First-principles data

With HSE06, we obtain for BePbTe4Zn2 (space group P3m1, No. 156) a theoretical lowest direct band-gap energy E_dir of 1.805 eV and a reciprocal of the direction-averaged inverse hole effective mass of 0.357 m_e. With mBEEF, we obtain for AsKSe3 (space group Immm, No. 71) a theoretical lowest direct band-gap energy E_dir of 0.750 eV. Calculations on BNH5Br (space group Cmc21) with HSE06+D3 yield a theoretical lowest direct band-gap energy E_dir of 6.682 eV, a reciprocal of the direction-averaged inverse hole effective mass of 1.467 m_e and a median optical excitation energy of 11.06 eV. Calculations on CdMg5Te6 (space group P3m1, No. 156) with HSEsol yield a theoretical lowest direct band-gap energy E_dir of 2.542 eV. Calculations on As2Te3 (space group C2/m, No. 12) with rev-vdW-DF2 (remark: doubtful: it relaxed to a cell whose proportions differ from the given one's by over 8%) yield a theoretical lowest direct band-gap energy E_dir of 0.207 eV. In experiments on As2Te3 (monoclinic, C2/m), the band gap is 1.0 eV (0 K). Calculations on C3H5P3O8 (space group Cmc21, No. 36) with GW (G0W0 from r2SCAN) yield a theoretical lowest direct band-gap energy E_dir of 8.105 eV. With DD-RSH-CAM, we obtain for layered perovskite Nb2O7Sr2 (space group Cmc21, No. 36) (-4.5% biaxial strain parallel to (001)) a theoretical lowest direct band-gap energy E_dir of 6.223 eV. Experiment gives unstrained Nb2O7Sr2 ((110) layered perovskite, Cmc21) a band gap of 4.1 eV. With DD-RSH-CAM, we obtain for ordered Hf0.25Zr0.75O2 (space group I-42m, No. 121) a theoretical lowest direct band-gap energy E_dir of 6.844 eV and a median optical excitation energy of 11.11 eV. With GFN1-xTB (tight binding), we obtain for TiO2(B) (space group C2/m) a theoretical lowest direct band-gap energy E_dir of 2.125 eV. In the lab, TiO2 (anatase, I41/amd) shows a smallest direct gap of 3.98 eV (experiment quoted from earlier work). Calculations on C4H4As8 (space group P21/c, No. 14) (external pressure of 12 GPa) with HSE06 (remark: doubtful: the k-points may have missed a band edge, or a crossing of bands) yield a theoretical lowest direct band-gap energy E_dir of 0.278 eV. Calculations on a 2D form of ordered PbS0.5Se0.5 with HSE06@PBE yield a theoretical lowest direct band-gap energy E_dir of 1.810 eV. Calculations on AsBrCa3Cl2 (space group P4/mmm, No. 123) with HSE06 yield a theoretical lowest direct band-gap energy E_dir of 2.642 eV, a polycrystalline shear modulus in the Voigt-Reuss-Hill approximation of 26.00 GPa, a Hill Young's modulus E_H of 63.69 GPa, a C11 of 87.06 GPa, a C12 of 12.21 GPa and a C13 of 13.85 GPa. Calculations on C10H10Cl4N2Pt (space group C2/m, No. 12) (external pressure of 6 GPa) with DD-r2SCANH yield a theoretical lowest direct band-gap energy E_dir of 3.026 eV. With SCAN0, we obtain for HMgOF (space group Pmn21) a theoretical lowest direct band-gap energy E_dir of 8.118 eV. Calculations on Pb3STe3Zn (space group R3m, No. 160) with LDA yield a theoretical lowest direct band-gap energy E_dir of 1.253 eV. Calculations on CaSb2O4 (space group I4/mmm) (on the lattice of CaIn2O4) with HSE06 yield a theoretical lowest direct band-gap energy E_dir of 2.416 eV. Calculations on HfZr3S6Se2 (space group R-3m) (on the lattice of TiZr3S6Se2) with LAK yield a theoretical lowest direct band-gap energy E_dir of 0.527 eV. Calculations on CSe2 (space group Pbcn) with rVV10 yield a theoretical lowest direct band-gap energy E_dir of 1.826 eV. With HSEsol, we obtain for tetragonal zircon BiO4V (space group I41/amd, No. 141) (ε_[001] = +2.25%, uniaxial) a theoretical lowest direct band-gap energy E_dir of 3.758 eV. Calculations on Hg2MgSe6Zn3 (space group Pmm2, No. 25) (external pressure of 2 GPa) with HSE06 yield a theoretical lowest direct band-gap energy E_dir of 1.430 eV. With HSE06, we obtain for ordered Mg0.2Cd0.4Hg0.4Se (space group I-4m2, No. 119) (+0.8% biaxial strain parallel to (001)) a theoretical lowest direct band-gap energy E_dir of 0.979 eV, a strain-induced change in total energy of 0.305 meV atom⁻¹ and an avg. in-plane stress (+ = tension) of 0.362 GPa. Calculations on Pt2S3Se3Sn (space group Cm, No. 8) with HSE12 yield a theoretical lowest direct band-gap energy E_dir of 1.452 eV. Calculations on ordered Si0.375Ge0.625 (space group R3m, No. 160) (+3% biaxial strain parallel to (0001)) with HSE06 yield a theoretical lowest direct band-gap energy E_dir of 0.591 eV, a strain-induced change in total energy of 23.04 meV atom⁻¹ and an avg. in-plane stress (+ = tension) of 5.455 GPa. Calculations on akimotoite (MgO3Si) (ε_[1-100] = -3%, uniaxial) with HSE06 yield a theoretical lowest direct band-gap energy E_dir of 8.390 eV, a reciprocal of the direction-averaged inverse hole effective mass of 1.514 m_e, a strain-induced change in total energy of 10.40 meV atom⁻¹ and an applied uniaxial stress (σ > 0 for tension) of -12.53 GPa. Measurements on unstrained MgO3Si (enstatite, Pbca) find a band gap of 8.8 eV (300 K, normal-incidence specular reflectance).